Simulation summary

- BaNiGe, (001) film, about 8 Å thick (on the ordered crystal's own axes), with Si for the outermost Ge: HISS calculated E_gap 0.0 eV
- Mg3Pd3Ga2 (001) in Cmcm, 19.6 Å thick layer: HSE03 calculated E_gap 0.0 eV
- Sn3SiO8 in Immm: GGA-PBEsol calculated E_gap 1.4 eV
- Ag3InGa2Se6 in C2/m: HSE06 calculated E_gap 0.0 eV
- Pd3NiSb8 in R-3, (0001) surface, 7.4 Å film: HSE06 calculated E_gap 0.0 eV
- Fe5PtPdNi3 in Amm2: PBEsol+DMFT calculated E_gap 0.0 eV
- MoNi3 (10-10) in P63/mmc, 13.0 Å thick layer: BEEF-vdW calculated E_gap 0.0 eV
- Sn2Pt2SSe7 in Cm, 2D sheet, 1 ML: r²SCAN calculated E_gap 1.1 eV
- MgY2MnB in P4/mmm: HSE06 calculated E_gap 0.0 eV
- YNb2Ru3 in P4/mmm: HSE06 calculated E_gap 0.0 eV
- SrMgZn (11-20) in P-6m2, 4.8 Å thick layer: HSE06 calculated E_gap 0.0 eV
- B8 MgTe (11-20), 12.5 Å thick layer: GGA-PBEsol calculated E_gap 1.3 eV; vs expt.: bulk MgTe (F-43m): band gap = 3.5 eV (quoted in the Experimental column of Table 1)